NaNi2O4 (space group P2_1/m) by r2SCAN+U → volume 10.9 Å³ per atom
CsRbLiI3 (space group Cmcm) by r²SCAN → volume 43.4 Å³ per atom
potassium tetrathioantimonate (space group I-43m) by r²SCAN → volume 29.1 Å³ per atom [experimental value: K3SbS4 (Cmc21): volume = 29.12 Å³/atom (diffraction)]
uranium disilicide (space group I4_1/amd) by r²SCAN → volume 18.7 Å³ per atom [experimental value: volume = 18.14 Å³/atom (diffraction)]
niobium oxide phosphate (space group C2) by r2SCAN+rVV10 → volume 11.8 Å³ per atom [experimental value: NbO(PO4) (P4/n): volume = 11.97 Å³/atom (diffraction)]
Be3MnN3 (space group Cmcm) by r²SCAN → volume 7.6 Å³ per atom
GdCu2NiO6 (space group P-1) by r²SCAN → volume 12.9 Å³ per atom
Bi2TeS (space group P3m1) by r²SCAN → volume 32.5 Å³ per atom